Simulation summary

C14 Mn₂Hf in P6₃/mmc | PBE | cell volume per atom: 14 Å³/atom; vs experiment: volume = 14.79 Å³/atom (diffraction)
Sn₃NaK₃Se₈ in P4/nbm | revPBE | lattice parameter along the a axis: 8.665 Å | c: 14.108 Å
Cu₃Bi₆S₁₀I in Pnma | SCAN | lattice parameter along the a axis: 17.589 Å | unit-cell edge length b: 3.993 Å | c: 27.388 Å; vs experiment: a = 17.476, b = 4.008, c = 27.391 Å (296 K, diffraction, on the paper's own axes)
GdN in Fm3̄m | r2SCAN | cell volume per atom: 16 Å³/atom; vs experiment: volume = 15.62 Å³/atom (diffraction)
LiNO₃ in R3̄c | rVV10 | lattice parameter along the a axis: 4.696 Å | c: 14.955 Å; vs experiment: a = 4.692, c = 15.206 Å (calcite type (NaNO3 structure), hexagonal cell, 293 K)
CrBr₃ in R3̄ | HSE06 | highest Γ-point phonon frequency including LO-TO splitting: 318 cm⁻¹
Nb₆K₄O₁₇ in Pna2₁ | PBEsol (remark: without LO-TO splitting) | top zone-centre optical mode: 902 cm⁻¹
rock-salt KBr | vdW-DF2 (remark: without LO-TO splitting) | top zone-centre optical mode: 116 cm⁻¹; vs experiment: KBr (Fm-3m): highest zone-centre phonon = 115 cm⁻¹ (film, far-infrared transmission)
B1 HoN | BLYP | lattice parameter along the a axis: 4.929 Å; vs experiment: a = 4.874 Å (NaCl type)
rutile ZnF₂ | optB88-vdW | stiffness matrix element C33: 188 GPa | stiffness matrix element C44: 34.0 GPa | stiffness matrix element C66: 79.5 GPa; vs experiment: C33 = 192.2 GPa, C44 = 39.5 GPa, C66 = 80.7 GPa
PbLi₂GeS₄ in I4̄2m | r²SCAN+rVV10 | enthalpy of formation: -1.0 eV per atom
SmBiW2O9 in Pnma | r²SCAN, corrected for spin-orbit coupling | enthalpy of formation: -2.5 eV per atom
Ru2VGe in Fm-3m | PBE+D3 | cell volume per atom: 13 Å³/atom
K₂SO₄ in Pnma | SCAN | calculated direct gap Eg^dir: 6.33 eV
argyrodite Ag₈GeS₆ | r²SCANh | calculated direct gap Eg^dir: 1.54 eV; vs experiment: band gap = 1.4 eV (single crystal)
GaPd in P2₁3, geometry: r2SCAN | RPA | enthalpy of formation: -0.7 eV per atom; vs experiment: formation enthalpy = -143 kJ/mol, or -0.742 eV per atom (give or take 0.024, by high-temperature direct synthesis calorimetry)
K2Mg(CO3)2 in R-3m | vdW-DF2, Reuss's bound, as under hydrostatic pressure | bulk modulus B0: 53 GPa; vs experiment: bulk modulus = 57 GPa (single crystal, synchrotron single-crystal XRD in a diamond-anvil cell)
ZrBa₂S₄ in I4/mmm | vdW-DF2 | cell volume per atom: 30 Å³/atom
beryl (Al₂Be₃Si₆O₁₈) | revPBE | static relative permittivity: 6; vs experiment: static permittivity = 6.31 (beryl, at about 100 Hz, electrostatic force method)
cubic Hf3N4 in I-43d | PBE0 | stiffness matrix element C33: 425 GPa | stiffness matrix element C44: 121 GPa | stiffness matrix element C66: 121 GPa
Pd₃Gd in Pm3̄m | HSE06+D3 | lattice parameter along the a axis: 4.038 Å; vs experiment: a = 4.08 Å (diffraction)
bixbyite In2O3 in Ia-3 | RPBE | stiffness matrix element C33: 208 GPa | stiffness matrix element C44: 52.3 GPa | stiffness matrix element C66: 52.3 GPa
ilmenite FeTiO3 in R-3 | rev-vdW-DF2 | calculated VBM–CBM gap: 0.0 eV
TiOCl in Pmmn | r²SCAN0 | cell volume per atom: 18 Å³/atom; vs experiment: volume = 17.14 Å³/atom (diffraction)
type-I clathrate Au₃Ba₄Ge₂₀ | HSE06 (remark: perhaps far from converged in the k-mesh) | Debye temperature (ΘD): 240 K; vs experiment: Debye temperature = 249 K (type-I clathrate, calorimetric, heat capacity)
rock-salt EuS in Fm3̄m | optB88-vdW | lattice parameter along the a axis: 5.831 Å; vs experiment: a = 5.969 Å (rock salt (NaCl type), ceramic, powder X-ray diffraction)
trirutile-type Ta₂NiO₆ | PBE+U | static relative permittivity: 34; vs experiment: static permittivity = 25 (ceramic, microwave frequency)
hexagonal close-packed Lu | BLYP | longitudinal sound speed: 2.95 km/s | S-wave velocity VS: 1.75 km/s | Debye temperature (ΘD): 186 K; vs experiment: longitudinal speed of sound = 2.765 km/s (293 K), transverse speed of sound = 1.574 km/s (293 K), Debye temperature = 183 K (compiled low-temperature limit)
beta-pyrochlore Os₂CsO₆ | PBE+D3 | longitudinal sound speed: 5.76 km/s | S-wave velocity VS: 3.36 km/s | Debye temperature (ΘD): 452 K; vs experiment: Debye temperature = 232 K (β-pyrochlore)
WAg₂O₄ in Pnn2 | r²SCAN0 | highest Γ-point phonon frequency including LO-TO splitting: 934 cm⁻¹
cubic Rb₂TeI₆ | MS2 | enthalpy of formation: -0.8 eV per atom
Bi3(TeO6)(BO3) in P63 | PBE | enthalpy of formation: -1.4 eV per atom